First-principles data

crystal	symmetry	case	expt.	functional	remark	result
K2MnS2	Ibam	-	ordered moment 2.279 μB (orthorhombic K2MnS2 type, single crystal, for Mn, 4 K, single-crystal neutron diffraction)	r²SCAN+rVV10	-	largest atomic moment 4.03 μB; magnetisation 0.00 T; lead of parallel spins over the best other order -215 meV per magnetic atom
LaYCu3	Cmcm	-	-	DFT-r2SCAN	-	elongation of the equilibrium shape 1.15; flatness of the equilibrium shape 1.02; share of the equilibrium shape on its main form of face 44 %; mean surface energy of the equilibrium shape 1.04 J/m²; formation energy of a 5 nm particle -0.023 eV per atom; sphericity of the equilibrium shape 0.93
ScPtIn(10-11)	P-62m	-	-	DFT-r2SCAN	-	surface energy 1.30 J/m2
AgCdInS3	Cc	no spin	-	DFT-r2SCAN	-	formation energy -0.64 eV/atom
PrZnSbO	P4/nmm	-	-	DFT-HSE06	4f levels left out	theoretical band gap 0.75 eV
Sc16GaGe7Se32(100)	P-43m	-	-	DFT-r2SCAN	-	work function 4.35 eV
LiVO(AsO4)	P21/m	-	-	r²SCAN+U	-	theoretical least direct gap 1.93 eV
Ta3WC2(0001)	P-3m1	slab: large	-	RPBE	-	adsorption energy of H by RPBE -1.057 eV
orthorhombic perovskite CaTiO3	-	ion: Mn2+, site: Ca	-	r²SCAN+U, scaled to measurement	-	energy of Mn²⁺'s emission from r2SCAN+U 1.969 eV
ScPdSi	Pnma	-	-	RPBE	-	adsorption energy of H by RPBE -0.34 eV; adsorption energy of S by RPBE -2.048 eV; adsorption energy of H less that of S by RPBE 1.71 eV
Dy4NiRh3	Pmmm	-	-	DFT-r2SCAN	4f moments left out	net magnetic moment 0.00 μB/atom
Sr2CuF6	Cmce	-	-	r²SCAN+U+rVV10	the magnetic order is undecided	net magnetic moment 0.11 μB/atom
orthorhombic Cu3Ge(011)	-	-	-	DFT-PBEsol	-	surface energy 1.27 J/m2
La2ZnO4	Cmce	-	-	DFT-HSE06	-	net magnetic moment 0.00 μB/atom
CeB2C	R-3m	-	-	DFT-r2SCAN	-	net magnetic moment 0.00 μB/atom
Bi4As2Se3	P-3m1	Ge_Bi	-	the study of a defect in HSE06 (with r²SCAN+rVV10's lattice and size correction)	-	defect's donor level by HSE06, below the conduction-band bottom 0.36 eV; defect's acceptor level by HSE06, above the valence-band top 0.29 eV; defect's deepest level by HSE06, from the nearer band edge 0.29 eV
CaGdTh(PO4)3	P1	-	-	an estimate of Ce³⁺'s light (r²SCAN+U ΔSCF and a learned potential's force constants)	-	estimated Stokes shift of Ce³⁺ 0.61 eV; estimated width of each of Ce³⁺'s two emission bands at 300 K 312 meV
CeRuAsN	P4/nmm	-	-	r²SCAN+rVV10	-	shear modulus 54 GPa; Young's modulus 139 GPa
Sr2Ir(0001)	P-3m1	-	-	r²SCAN+rVV10	-	surface energy 0.21 J/m2
Ca3Al2Si2(001)	Immm	-	-	DFT-r2SCAN	on (001), next to Ca and Si	barrier to splitting adsorbed H2 in r2SCAN 0.40 eV; barrier to splitting gaseous H2 in r2SCAN 0.335 eV; energy of H2's fragments side by side in r2SCAN 0.06 eV; transition-state energy for splitting H2 in r2SCAN 0.33 eV
Hf2Zr2O	P-3m1	-	-	r²SCAN+rVV10	-	theoretical band gap 0.00 eV
CdAlSbTe	R3m	V_Al^{×}	-	r²SCAN+rVV10	-	change of the net moment by a vacancy 2.56 μB
tetragonal PbTiO3	-	V_Pb^{×}	-	r²SCAN with the RPA's correction	-	energy of a vacancy of Pb with the RPA's correction 4.68 eV
CaCu5-type YCu5	P6/mmm	-	volume 14.81 Å³/atom (diffraction)	DFT-r2SCAN	-	volume 14.5 Å³/atom